First-principles data

[PBEsol+DMFT] rhombohedral Mo3Pt2Cu3 (R32): maximum PM-phase persistent d-shell moment = 0.131 μ_B, largest instantaneous d-shell magnetic moment = 1.788 μ_B, quasiparticle mass renormalization = 1.103
[DFT (r2SCAN)] monoclinic Co2Pt (Cm): net magnetic moment μ = 1.39 Bohr magnetons per atom
[hybrid DFT (HSE06)] hexagonal MoC (P63/mmc): B0 = 381 GPa
[DFT (PBEsol)] trigonal HgAsN (P3m1): ρ = 9.123 g/cm^3, mean nearest-neighbor separation = 2.299 angstrom, length of lattice vector a = 2.964 angstrom, c lattice constant = 6.928 angstrom, average distance from the N site to its 3 nearest neighbors = 1.967 angstrom
[PBE0] rock-salt YN (Fm-3m), +2% uniaxial strain along [001]: calculated direct band gap = 2.213 eV [experimental value: unstrained YN (Fm-3m): smallest direct gap = 1.45 eV (powder, optical absorption edge)]
[DFT (r2SCAN)] orthorhombic ordered SnS1.5Se0.5 (Fmm2), at 12 GPa: electronic DOS in a window of about ±0.2 eV centered on the Fermi energy = 0.375 states/eV per atom
[DD-PBE0] zircon-type LuVO4 (I41/amd), -1% uniaxial strain along [110]: calculated direct band gap = 4.928 eV [experimental value: unstrained LuVO4 (I41/amd): band gap = 3.79 eV (normal-incidence reflectance maximum)]
[optPBE-vdW] tetragonal RhNi6Ag (P4/mmm), on the lattice of RhNi6Cu: electronic DOS in a window of about ±0.2 eV centered on the Fermi energy = 1.425 states/eV per atom, degree of spin polarisation around EF = -44.14 %, highest spin magnetic moment among all atomic sites = 0.688 μ_B
[rVV10] triclinic C4N5S3 (P-1), +1% biaxial strain in the (100) plane: volume = 13.7 Å³/atom [experimental value: unstrained C4N5S3 (P-1): volume = 14.26 Å³/atom (293 K, diffraction)]
[DFT (r2SCAN)] rhombohedral Ge3Sn4C3 (R3m), at 2.5 GPa: relative volume change = -3.316 %
[DFT (r2SCAN)] orthorhombic Hf3NiO (Cmcm): volume = 15.4 Å³/atom
[DFT (PBEsol)] Sr3Hf2Se7 (I4/mmm): formation energy = -1.55 eV atom⁻¹
[DFT (r2SCAN)] MnRh5Cu2 (I4/mmm): net magnetic moment μ = 0.32 Bohr magnetons per atom
[DFT (r2SCAN)] Ga2Al3P5 (Cm), -0.75% uniaxial strain along [100]: E_onset (α = 10 μm⁻¹) = 3.484 eV, optical reflectivity at a wavelength of 589 nm = 26.83 %, optical constant n at 589 nm = 3.149, Im(ñ) at 589 nm = 0.000, optical constant n at 193 nm = 1.616, Im(ñ) at 193 nm = 3.051
[revTPSS] orthorhombic TiPd3 (Pmmn) (remark: doubtful: it includes the strain energy of another functional's geometry): formation energy = -0.63 eV atom⁻¹ [experimental value: TiPd3 (P63/mmc): formation enthalpy = -260 kJ/mol (powder, direct synthesis calorimetry)]
[DFT (PBEsol)] Ti2Cu3 (P4/nmm), +3.6% biaxial strain in the (001) plane, other dimensions held: net magnetic moment μ = 0.06 Bohr magnetons per atom
[DFT (r2SCAN)] Mg7SnO8 (R-3m): me* = 0.63 m0
[MS0] MoIr8 (I4/mmm) (remark: doubtful: it includes the strain energy of another functional's geometry): formation energy = -0.14 eV atom⁻¹
[MACE-MPA-0 (machine-learned potential)] GaBiSe2 (R-3m): volume = 27.5 Å³/atom
[hybrid DFT (HSE06)] rhombohedral MnPd2Al4 (R-3m): electronic DOS in a window of about ±0.2 eV centered on the Fermi energy = 0.209 states/eV per atom, degree of spin polarisation around EF = 27.70 %, highest spin magnetic moment among all atomic sites = 3.921 μ_B
[hybrid DFT (HSE06)] BScN2 (P-3m1) (remark: doubtful: it includes the strain energy of another functional's geometry): formation energy = -0.81 eV atom⁻¹
[DFT (PBEsol)] HfNi6Ge6 (P6/mmm): electronic DOS in a window of about ±0.4 eV centered on the Fermi energy = 0.581 states/eV per atom, Hill shear modulus = 71.91 GPa, aggregate Young's modulus Y (VRH) = 189.3 GPa, elastic stiffness constant C11 = 247.2 GPa, elastic stiffness constant C12 = 123.2 GPa, elastic stiffness constant C13 = 110.6 GPa
[evGW0@r2SCAN] rhombohedral GaAl3BP5 (R3m), +1% biaxial strain in the (10-10) plane: calculated direct band gap = 2.008 eV
[DFT (PBEsol)] tetragonal Cs2MoBr5I (I4mm), -2.25% biaxial strain in the (001) plane, other dimensions held: mean nearest-neighbor separation = 2.819 angstrom, shortest Cs–X distance (X in the first shell) = 3.733 angstrom, longest Cs bond length in the first coordination shell = 3.752 angstrom